Simulation summary

[PBEsol] ZrNi₂Sb (P6₃/mmc): V/N = 15.5 Å³ per atom
[PBEsol0] Fe3AlInSi3 (P-1), +2% biaxial strain in the (001) plane (remark: doubtful): calculated band gap = 1.55 eV
[PBEsol] CoGa₂SSe₃ (P1) (remark: not the ground state): E_form = -0.42 eV per atom
[PET-MAD-S 1.6 (machine-learned potential)] Hf4TeSe3 (P1): aggregate shear-wave velocity V_S = 2.260 km s⁻¹, Debye temperature from elastic constants = 274.9 K
[PET-OMat-S (machine-learned potential)] NiO₂F (C222₁): V/N = 10.7 Å³ per atom
[HSE06] LaSiO (R-3m): V/N = 20.0 Å³ per atom
[PET-MAD-S 1.6 (machine-learned potential)] CsMg2Zn2Bi3 (R-3m): E_form = -0.31 eV per atom
[PBEsol] CuTi (Pm-3m), on the lattice of CuZr (remark: without LO-TO splitting): ω_max(Γ) = 136 cm-1
[r2SCAN] Mn₂N (P-31m), spins parallel (remark: doubtful): V/N = 10.0 Å³ per atom
[PBEsol+DMFT] ZrNb3Si2 (Fmm2): highest long-lived on-site d-electron moment in the paramagnetic (PM) phase = 0.117 μ_B, largest unscreened (instantaneous) d-shell local moment = 1.746 μ_B, quasiparticle mass renormalization = 1.085
[r2SCAN+D3(BJ)] NbMo₃SSe₇ (Pm): E_form = -0.84 eV per atom
[HSE06] MnCoP₂ (P4/mmm), at 6 GPa: V/N = 10.1 Å³ per atom
[HSE06] perovskite KNiF₃, +1.5% biaxial strain in the (001) plane: net magnetic moment μ = 0.00 μB per atom
[r2SCAN+rVV10] Ag₂CuIn₂ (I4mm): V/N = 18.4 Å³ per atom
[HSE06] ZnB₂GeO₆ (R-3): calculated direct gap E_g,dir = 6.188 eV
[r2SCAN] Cr6InSi (Pm-3), +1% biaxial strain in the (001) plane: V/N = 12.7 Å³ per atom
[MEAM (force field)] TiPd₂ (I4/mmm), -1.5% uniaxial strain along [100]: V/N = 15.1 Å³ per atom
[HSE06] Ba2CrNbO6 (Fm-3m), +1.6% uniaxial strain along [111] (remark: not the ground state): largest atomic spin magnetic moment = 2.808 μ_B
[r2SCAN+rVV10] triclinic rubrene (C₄₂H₂₈) (P-1): calculated band gap = 1.34 eV; vs measured: optical gap 2.4 eV (lowest singlet exciton)
[PBEsol] RuCo₃GeSi₃ (R3): density of states within about 0.2 eV of the Fermi energy = 0.613 states/eV per atom, degree of spin polarisation around E_F = -39.98 %, largest atomic spin magnetic moment = 0.272 μ_B
[HSE03] Ti₃TaNb₂GeSi₂ (Amm2): calculated band gap = 0.00 eV
[r2SCAN] Y₃ScGeBiSe₂ (Pm): E_form = -1.53 eV per atom
[LDA] Li₆AsSb (P-6m2): hole eff. mass (directional harmonic avg.) = 0.422 m_0, VRH shear modulus G = 28.93 GPa, aggregate Young's modulus Y (VRH) = 68.12 GPa, C11 = 87.38 GPa, C12 = 21.02 GPa
[HSE06] BaSrFe₂O₆ (P4/mmm), spins up-up-down: calculated band gap = 0.00 eV
[PBEsol] BaYCrNiO₅ (P4mm): E_form = -2.41 eV per atom
[PBEsol] LiY2RuO6 (C2/m), at 10 GPa: largest atomic spin magnetic moment = 1.886 μ_B
[optB88-vdW] PtSeO₄ (Cmcm), at 7.5 GPa: V/N = 11.4 Å³ per atom
[r2SCAN] Ni2AuIn2 (P3m1), at 4 GPa: cell parameter a = 4.258 angstrom, c-axis length = 5.208 angstrom, crystal density = 11.05 g/cm3, avg. NN distance r_NN = 2.554 angstrom, shortest In–X distance (X in the first shell) = 2.498 angstrom, longest In–neighbour distance in the first coordination sphere = 2.824 angstrom
[PBEsol+DMFT] RuNi₂Pt₂Pd (P4/mmm): calculated band gap = 0.00 eV
[PET-OMat-S (machine-learned potential)] Al₄PAsSb₂ (I-42m): V/N = 25.9 Å³ per atom
[PBEsol] La₂AsSe (P4/mmm): V/N = 27.9 Å³ per atom
[HSE06] EuCa₆ (R-3), +2.4% biaxial strain in the (0001) plane: net magnetic moment μ = 1.19 μB per atom